First-principles data

Calculations on tetragonal ordered Mg0.4Cd0.6Te0.2S0.8 (space group I-4m2) with the RPA on the volume (on r2SCAN's orbitals) yield a V_0 (RPA) of 25.58 A^3/atom.
With the RPA on the volume (on r2SCAN's orbitals), we obtain for Li6Sn2O7 (space group P-1) a V_0 (RPA) of 10.16 A^3/atom.
Calculations on rhombohedral magnesium thioaluminate (space group R-3m) with the RPA on the volume (on r2SCAN's orbitals) yield a V_0 (RPA) of 20.74 A^3/atom. Measurements on MgAl2S4 (Pnma) find a volume of 19.10 Å³/atom (diffraction).
Calculations on delafossite platinum cobaltate with the RPA on the volume (on r2SCAN's orbitals) yield a V_0 (RPA) of 10.36 A^3/atom.
With the RPA on the volume (on r2SCAN's orbitals), we obtain for orthorhombic Cd2MgS3 (space group Cmc21) a V_0 (RPA) of 24.10 A^3/atom.
With the RPA on the volume (on r2SCAN's orbitals), we obtain for monoclinic CuHf3Si3 (space group C2/m) a V_0 (RPA) of 16.07 A^3/atom.
Calculations on monoclinic yttrium oxyhydroxide (space group P21/m) with the RPA on the volume (on r2SCAN's orbitals) yield a V_0 (RPA) of 11.01 A^3/atom.
Calculations on ThP2 (space group Pnma) with the RPA on the volume (on r2SCAN's orbitals) yield a V_0 (RPA) of 21.58 A^3/atom.
With the RPA on the volume (on r2SCAN's orbitals), we obtain for trigonal Sn2CuCoHf2 (space group P3m1) a V_0 (RPA) of 17.97 A^3/atom.
Calculations on La2CCl (space group R-3m) with the RPA on the volume (on r2SCAN's orbitals) yield a V_0 (RPA) of 23.27 A^3/atom. Experimentally, it has a volume of 23.54 Å³/atom (diffraction).
With the RPA on the volume (on r2SCAN's orbitals), we obtain for rhombohedral ZrKS2 (space group R-3m) a V_0 (RPA) of 22.14 A^3/atom.
With the RPA on the volume (on r2SCAN's orbitals), we obtain for orthorhombic beryllium silicon nitride (space group Pna21) a V_0 (RPA) of 8.36 A^3/atom. In the lab, it shows a volume of 8.36 Å³/atom (diffraction).
Calculations on orthorhombic CdNa2Cl4 (space group Pbam) with the RPA on the volume (on PBEsol's orbitals) yield a V_0 (RPA) of 23.15 A^3/atom.
Calculations on rhombohedral silicon oxide phosphate (space group R-3) with the RPA on the volume (on r2SCAN's orbitals) yield a V_0 (RPA) of 11.90 A^3/atom.
Calculations on hexagonal Li2O2 (space group P63/mmc) with the RPA on the volume (on r2SCAN's orbitals) yield a V_0 (RPA) of 8.03 A^3/atom. Experiment gives it a volume of 8.47 Å³/atom (diffraction).
With the RPA on the volume (on r2SCAN's orbitals), we obtain for triclinic GaSbO4·H2O (space group P-1) a V_0 (RPA) of 10.62 A^3/atom.
Calculations on orthorhombic Th3Si4 (space group Immm) with the RPA on the volume (on r2SCAN's orbitals) yield a V_0 (RPA) of 22.39 A^3/atom.
With the RPA on the volume (on r2SCAN's orbitals), we obtain for ThRu (space group Cmcm) a V_0 (RPA) of 22.51 A^3/atom.
Calculations on M'-yttrium tantalate with the RPA on the volume (on r2SCAN's orbitals) yield a V_0 (RPA) of 12.13 A^3/atom. In experiments on YTaO4 (P2/c), the volume is 12.25 Å³/atom (diffraction).
Calculations on tetragonal ordered LiMg0.5Zn0.5N (space group I-42d) with the RPA on the volume (on r2SCAN's orbitals) yield a V_0 (RPA) of 9.95 A^3/atom.
With the RPA on the volume (on r2SCAN's orbitals), we obtain for monoclinic Cs2GeSe3 (space group C2/m) a V_0 (RPA) of 37.07 A^3/atom.
With the RPA on the volume (on r2SCAN's orbitals), we obtain for Ni3B (space group Pnma) a V_0 (RPA) of 9.45 A^3/atom. In the lab, it shows a volume of 9.48 Å³/atom (293 K, diffraction).
Calculations on tetragonal Ag3SiTe4 (space group I-42m) with the RPA on the volume (on r2SCAN's orbitals) yield a V_0 (RPA) of 30.16 A^3/atom.
Calculations on cubic Th3CaN4 (space group Pm-3m) with the RPA on the volume (on r2SCAN's orbitals) yield a V_0 (RPA) of 16.79 A^3/atom.